manganese(II) chloride (MnCl2) (C2/m, #12) ((001) plane strained biaxially by -3%, remaining dimensions unchanged) was studied in rev-vdW-DF2, where its magnetic moment equals 0.00 μB/atom.
Within optB88-vdW, TiHfSe2Te2 (Pm) (remark: doubtful) is found to have a density of states within about 0.2 eV of the Fermi level of 0.258 states/eV per atom.
Hf2N2S (Immm) was studied in DFT (r2SCAN) (remark: doubtful: it includes the strain energy of another functional's geometry), where its energy relative to the P63/mmc structure equals 43.48 meV/atom.
ordered Ge0.75Si0.25O2 (Cmmm, #65) ((100) biaxial strain, ε = +0.5%) was studied in DFT (r2SCAN), where its hole mass (harmonic mean over directions) equals 1.297 m_e, its energy relative to the unstrained cell equals 0.822 meV/atom and its mean in-plane stress, positive in tension equals 3.522 GPa.
rock-salt cadmium telluride (Fm-3m, #225) was studied in DFT-PBE (remark: without LO-TO splitting), where its highest zone-center phonon equals 67 cm-1. Measurements on CdTe (F-43m) find a highest zone-centre phonon of 141 cm⁻¹ (Raman scattering).
Within EAM (force field), hcp Fe (P63/mmc) (remark: without LO-TO splitting) is found to have a highest zone-center phonon of 260 cm-1.
Within DFT (r2SCAN), wurtzite BAs (P63mc) is found to have a formation energy of -0.10 eV/atom.
LaYTa2O8 (lanthanum yttrium tantalum oxide) (C2, #5) ((100) biaxial strain, ε = -1.6%) was studied in DFT-PBEsol, where its energy relative to the unstrained cell equals 6.074 meV/atom and its mean in-plane stress, positive in tension equals -4.576 GPa.
Within DFT-PBE, a 2D form of ordered Bi2S0.5Se2.5 (remark: doubtful: it includes the strain energy of another functional's geometry) is found to have a formation energy of -0.36 eV/atom.
A 2D form of Mo2S2SeTe was studied in DFT (LDA) (remark: doubtful), where its ionization potential equals 5.00 eV.
Pt2AgNiSi4 (platinum silver nickel silicide) (Pm, #6) was studied in MACE-MPA-0 (machine-learned potential), where its shear modulus (Hill average) equals 43.91 GPa, its Young's modulus (Hill average) equals 119.0 GPa, its Poisson's ratio (Hill average) equals 0.355, its longitudinal speed of sound in a polycrystal equals 4.585 km/s, its transverse speed of sound in a polycrystal equals 2.171 km/s and its elastic Debye temperature equals 295.5 K.
palladium monosilicide (PdSi) (P213, #198) (in the NiSi lattice) was studied in DFT-PBEsol, where its mean distance to the nearest neighbour equals 2.385 Å and its mean distance from the Pd site to its 7 nearest neighbours equals 2.396 Å.
Within DFT-PBEsol, SnGeSi (C2/m, #12) ((001) biaxial strain, ε = +0.5%) is found to have a lattice constant a of 13.86 Å, a lattice constant b of 4.139 Å, a lattice constant c of 5.875 Å, a density of 4.778 g/cm³, a mean distance to the nearest neighbour of 2.468 Å and a shortest distance from Si to its first shell of neighbours of 2.355 Å.
HfSiN2O (P21) was studied in r²SCAN0, where its calculated band gap equals 5.90 eV.
AlIn5N4P2 (Cm, #8) was studied in PET-OMat-S (machine-learned potential), where its elastic Debye temperature equals 355.5 K.
Al4PAs2Sb (Amm2, #38) was studied in DFT-PBE, where its longitudinal speed of sound in a polycrystal equals 5.717 km/s, its transverse speed of sound in a polycrystal equals 3.281 km/s and its elastic Debye temperature equals 374.3 K.